Simulation summary

According to HSE, BaSiF6 (R-3m) has a calculated Eg of 10.3 eV. According to r²SCAN+rVV10, ZrIBr2 (Pmmn) has an average volume per atom of 34 A^3/atom. According to r²SCAN+rVV10, Li9Pd2O4F5 (Immm) has a D_calc of 3.98 g/cm³, an energy relative to competing phases of 18 meV atom⁻¹ and an E_coh per atom of 4.30 eV per atom. At the r²SCAN+rVV10 level, MgSn2F6 (C2) shows a magnetic moment of 0.0 μ_B/atom. At the r²SCAN level, K2Se3 (P21212) (no spin) shows a calculated minimum vertical gap between the valence and conduction bands of 1.19 eV. At the r²SCAN+rVV10 level, RbCuCl3 (Pbcn) shows a formation energy from the elements of -1.4 eV per atom. At the r²SCAN+U level, Li4V3O8 (P4332) (remark: the magnetic order is undecided) shows a highest magnetic moment on any atom of 0.79 μB and a magnetisation μ0M of 0.25 T. According to GGA-PBE, TaNi3B4 (P63/m) has a formation energy from the elements of -0.4 eV per atom. Experimentally, Fe4B (amorphous) has a saturation moment per atom of 1.59 μB (4.2 K, as-quenched ribbon). According to r²SCAN, Fe4B (P21/c) has a magnetic moment of 2.0 μ_B/atom. According to r²SCAN+rVV10, RbWMo2S3 (Pm) has an energy relative to competing phases of 21 meV atom⁻¹ and an electronic density of states at the Fermi level N(EF) of 0.03 per eV per atom. At the r²SCAN+U level, Li2Fe3F8 (P-1) shows an average volume per atom of 11 A^3/atom. According to r²SCAN, Ga2Se2S (Cc) has a D_calc of 4.55 g/cm³, an energy relative to competing phases of 7 meV atom⁻¹ and an E_coh per atom of 3.47 eV per atom. At the r²SCAN level, Rb2PdSb2 (Cmcm) shows an average volume per atom of 36 A^3/atom. According to GGA-PBEsol, SrGeB2Se6 (P32) has a calculated Eg of 1.4 eV. When Cu2Ga4Te7 (sphalerite, F-43m) is measured, the density is 5.84 g/cm³ (experimental, not X-ray). At the r²SCAN level, Cu2Ga4Te7 (C2) shows a D_calc of 5.71 g/cm³, an energy relative to competing phases of -3 meV atom⁻¹ and an E_coh per atom of 3.07 eV per atom. Measurements on BiCdS2Cl (Pnma) find a volume of 23.76 Å³/atom (293 K, diffraction). At the r²SCAN level, BiCdS2Cl (Pnma) shows an average volume per atom of 24 A^3/atom.